{"compound": "ordered Mg0.25Hg0.25Zn0.5S", "space_group": "P3m1", "system": "+2.4% biaxial strain in the (0001) plane, other dimensions held", "method": "HSE06@PBE", "calculated VBM–CBM gap [eV]": 1.8}
{"compound": "ordered Sn0.1Ge0.1Si0.8", "space_group": "R3m", "system": "+0.75% biaxial strain in the (0001) plane", "method": "GFN1-xTB (tight binding)", "E_strained − E_unstrained [meV/atom]": 1.238, "direction-averaged in-plane stress σip (positive for tension) [GPa]": 1.147}
{"compound": "ZrSn2S6", "space_group": "P-3m1", "method": "PBE+D3(BJ)", "static relative permittivity": 22}
{"compound": "ordered Zn0.5Hg0.5Se0.25S0.25Te0.5", "space_group": "Pmm2", "method": "Stillinger-Weber (force field)", "atomic volume [Å^3/atom]": 27}
{"compound": "ordered Ge0.75Si0.25", "space_group": "P3m1", "method": "PBE0", "calculated lowest direct bandgap [eV]": 1.391}
{"compound": "TiMgO3", "space_group": "P4mm", "method": "r2SCAN", "remark": "doubtful", "mh* (harmonic average over directions) [mₑ]": 1.416}
{"compound": "MgBa2Te3", "space_group": "P-6", "method": "PBEsol", "ΔHf [eV/atom]": -1.1}
{"compound": "Nb5Hf3N8", "space_group": "Fmm2", "system": "-3% biaxial strain in the (001) plane", "method": "PBEsol", "largest N–ligand distance in the first coordination shell [angstrom]": 2.220, "ε⊥ (normal to the (001) plane) [%]": 2.031}
{"compound": "delta′-NbN", "method": "vdW-DF-cx", "atomic volume [Å^3/atom]": 11, "expt.": "volume = 10.55 Å³/atom (diffraction)"}
{"compound": "AlIn2YO6", "space_group": "R3", "system": "-0.8% uniaxial strain along [0001]", "method": "r2SCAN", "average lateral strain [%]": 0.195}
{"compound": "B2AsSb", "space_group": "P-4m2", "method": "PBE", "unit-cell edge length a [angstrom]": 3.561, "lattice parameter c [angstrom]": 5.059, "crystallographic density Dx [g/cm^3]": 5.651, "mean distance to the closest neighbouring atom [angstrom]": 2.156, "shortest center-to-vertex distance in the Sb coordination polyhedron [angstrom]": 2.244, "largest Sb–ligand distance in the first coordination shell [angstrom]": 2.244}
{"compound": "BaSrTi2O6", "space_group": "I4mm", "system": "+1% biaxial strain in the (100) plane", "method": "PET-OMat-S (machine-learned potential)", "atomic volume [Å^3/atom]": 13}
{"compound": "GeSi3O8", "space_group": "P-4m2", "system": "at 9 GPa", "method": "HSE06@PBE", "calculated VBM–CBM gap [eV]": 7.0}
{"compound": "VZrBa2O6", "space_group": "I4/mmm", "method": "PBE+U", "net spin moment [μB/atom]": 0.1}
{"compound": "NbTiSr2O6", "space_group": "P4/mmm", "system": "+3% uniaxial strain along [100]", "method": "PBEsol", "atomic volume [Å^3/atom]": 13}
{"compound": "Nb2CN", "space_group": "P4/mmm", "method": "PBE", "bulk modulus B0 [GPa]": 305}